Simulation summary

C14H16Ag2N6O8 (space group P-1) (P = 4 GPa) was studied in HSE06+D3(BJ) (remark: without LO-TO splitting), where its ω_max(Γ) equals 3290 1/cm.
Within DFT-PBEsol, GaInNSb (space group P3m1) (remark: without LO-TO splitting) is found to have an ω_max(Γ) of 533 1/cm.
Within DFT-PBEsol, beta-cristobalite silica (space group I-42d) (remark: without LO-TO splitting) is found to have an ω_max(Γ) of 1110 1/cm. In experiments on SiO2 (P42/mnm), the highest zone-centre phonon is 966.2 cm⁻¹ (Raman).
Within PET-OMat-S+D3(BJ) (machine-learned potential), Hf2PtS6 (space group P-3m1) (remark: without LO-TO splitting) is found to have an ω_max(Γ) of 340 1/cm.
Within MACE-MPA-0 (machine-learned potential), Hf2ZrNi4Sb4 (space group I-42m) (remark: without LO-TO splitting) is found to have an ω_max(Γ) of 236 1/cm.
Within HSE06+D3(BJ), Cl2F3ISi (space group Cmce) (P = 0.5 GPa) (remark: without LO-TO splitting) is found to have an ω_max(Γ) of 1033 1/cm.
Al3Pd2U (space group P6/mmm) was studied in DFT-r2SCAN (remark: not the ground state; doubtful; without LO-TO splitting), where its ω_max(Γ) equals 448 1/cm.
Within PET-OMat-S (machine-learned potential), Cd3Se2SnTe2 (space group P4mm) (remark: doubtful: it relaxed to a cell whose proportions differ from the given one's by over 8%; without LO-TO splitting) is found to have an ω_max(Γ) of 165 1/cm.
Within DFT-PBEsol, AlGaNi2Sr (space group I-4m2) (remark: without LO-TO splitting) is found to have an ω_max(Γ) of 274 1/cm.
Within MACE-MPA-0 (machine-learned potential), Ta2Co3Ag2 (space group R3m) (remark: without LO-TO splitting) is found to have an ω_max(Γ) of 179 1/cm.
Mg3Hg2S3Te2 (space group I-4m2) was studied in PET-MAD-S 1.6 (machine-learned potential) (remark: without LO-TO splitting), where its ω_max(Γ) equals 334 1/cm.
Within GFN1-xTB (tight binding), CdPb6Te7 (space group I4/mmm) (remark: without LO-TO splitting) is found to have an ω_max(Γ) of 150 1/cm.
Within DFT-PBEsol, Pd2Sn (space group Cmc2_1) (remark: without LO-TO splitting) is found to have an ω_max(Γ) of 212 1/cm.
BaHfP2 (space group P4/nmm) was studied in PET-OMat-S (machine-learned potential) (remark: without LO-TO splitting), where its ω_max(Γ) equals 393 1/cm.
Within PET-OMat-S+D3(BJ) (machine-learned potential), Ga2S5Sb2Se (space group C2) (remark: without LO-TO splitting) is found to have an ω_max(Γ) of 364 1/cm.
AuCuSb2Sr4 (space group P4/mmm) was studied in PBEsol+D3(BJ) (remark: without LO-TO splitting), where its ω_max(Γ) equals 155 1/cm.